With vdW-DF-C09, we obtain for lead ferrotantalate [Fm-3m] a max. atomic spin moment m_s of 3.967 Bohr magnetons. Measurements on Pb2FeTaO6 (alloy, R3m) find an ordered moment of 3.08 μB (for Fe, 10 K, neutron powder diffraction).
Calculations on KMnSnF7 [Cmcm] with r²SCAN yield a max. atomic spin moment m_s of 4.630 Bohr magnetons.
With r2SCAN+rVV10, we obtain for orthorhombic iron monoselenide [Cmme] (-0.75% biaxial strain in the (001) plane) a max. atomic spin moment m_s of 2.859 Bohr magnetons.
With TPSS, we obtain for SrFe2TiO6 [R3] a max. atomic spin moment m_s of 3.703 Bohr magnetons.
Calculations on Li4SbVO6 [C2/c] with r²SCAN yield a max. atomic spin moment m_s of 1.830 Bohr magnetons.
With GGA-PBEsol, we obtain for K2NiO2 [I4/mmm] (-3.6% biaxial strain in the (001) plane) a max. atomic spin moment m_s of 1.204 Bohr magnetons, an energy difference ΔE with respect to the unstrained lattice of 10.59 meV per atom and an average of the two in-plane principal stresses (tension taken as positive) of -2.442 GPa.
Calculations on AgCuCr2Se4 [Cm] (+3% biaxial strain in the (001) plane) with GGA-PBE yield a max. atomic spin moment m_s of 2.746 Bohr magnetons.
With r²SCAN, we obtain for RbNiZrF7 [Cmcm] a max. atomic spin moment m_s of 1.790 Bohr magnetons.
Calculations on Li5VP2O9 [I4/mcm] with GGA-PBE yield a max. atomic spin moment m_s of 1.840 Bohr magnetons.
With PBE+U, we obtain for Li2CuFeO3 [P4_2/mnm] a max. atomic spin moment m_s of 4.030 Bohr magnetons.
Calculations on Ba2LaFeO6 [Fm-3m] with PW91+U yield a max. atomic spin moment m_s of 2.922 Bohr magnetons.
With GGA-PBEsol, we obtain for an ultrathin sheet of RuMnCl6 (remark: doubtful) a max. atomic spin moment m_s of 3.524 Bohr magnetons.
With PBE+U, we obtain for La4V6O19 [C2] a max. atomic spin moment m_s of 0.970 Bohr magnetons.
With GGA-PBEsol, we obtain for MnSnTa2O8 [C2/m] (spins alternating (010) planes) a max. atomic spin moment m_s of 4.404 Bohr magnetons and an E − E_FM (FM-initialized reference) of -9.49 meV per Mn atom.
With DFT-LDA, we obtain for CdNiCl4 [C2/m] (-1.2% uniaxial strain along [010]) a max. atomic spin moment m_s of 1.374 Bohr magnetons, an energy difference ΔE with respect to the unstrained lattice of 0.647 meV per atom and a σ_uniaxial (tensile > 0) of -0.891 GPa.
Calculations on Li2NiV2O7 [P2_1] with PBE+U yield a max. atomic spin moment m_s of 1.790 Bohr magnetons.